When NiSi2 (Fm-3m) at ambient pressure is measured, the volume is 13.17 Å³/atom (diffraction).
Task: estimate the GFN1-xTB (tight binding) result for NiSi<sub>2</sub> in Fm-3m, cubic (at 8 GPa).
Answer: atomic volume 14.0 A^3/atom

Q: What does DFT (PBE) give for Cr<sub>2</sub>CoGa in Fm-3m, cubic?
A: The atomic volume is 12.9 A^3/atom.

Task: estimate the DFT (r2SCAN) result for Ga<sub>2</sub>Al<sub>2</sub>SiO<sub>8</sub> in Cm, monoclinic (-0.75% biaxial strain in the (001) plane).
Answer: atomic volume 9.9 A^3/atom

Q: What does DFT (PBEsol) give for Pb<sub>2</sub>TiTaO<sub>6</sub> in P4/mmm, tetragonal (at 12 GPa)?
A: The atomic volume is 12.0 A^3/atom.

Task: estimate the r2SCAN+D3(BJ) result for Cu<sub>2</sub>ZnSnO<sub>4</sub> in P4mm, tetragonal (at 6 GPa) (remark: doubtful: the cell's symmetry or starting geometry may have kept it from a lower structure).
Answer: atomic volume 12.2 A^3/atom

Q: What does PET-MAD-S 1.6+D3(BJ) (machine-learned potential) give for ordered Cd<sub>0.5</sub>Zn<sub>0.5</sub>S<sub>0.5</sub>Se<sub>0.5</sub> in Cm, monoclinic (+3% biaxial strain in the (010) plane)?
A: The atomic volume is 24.3 A^3/atom.

Task: estimate the r2SCAN+D3(BJ) result for ordered In<sub>0.25</sub>Ga<sub>0.75</sub>Te<sub>0.375</sub>Se<sub>0.625</sub> in P3m1, trigonal.
Answer: atomic volume 28.0 A^3/atom

Q: What does EAM (force field) give for Fe6CuNi in P4/mmm?
A: The atomic volume is 11.8 A^3/atom.

Q: What does GFN1-xTB (tight binding) give for WNb<sub>2</sub>SnS<sub>8</sub> in C2/m, monoclinic?
A: The atomic volume is 17.4 A^3/atom.

Task: estimate the PBE+U result for MgMn4O5 in P3m1.
Answer: atomic volume 13.7 A^3/atom

Q: What does SevenNet-l3i5 (machine-learned potential) give for Pd<sub>5</sub>GaAs in P4/mmm, tetragonal?
A: The atomic volume is 15.9 A^3/atom.

In the lab, unstrained AuSn (P63/mmc) shows a volume of 22.35 Å³/atom (diffraction).
Q: What does WC give for yuanjiangite (AuSn) (-1.5% biaxial strain in the (11-20) plane)?
A: The atomic volume is 22.3 A^3/atom.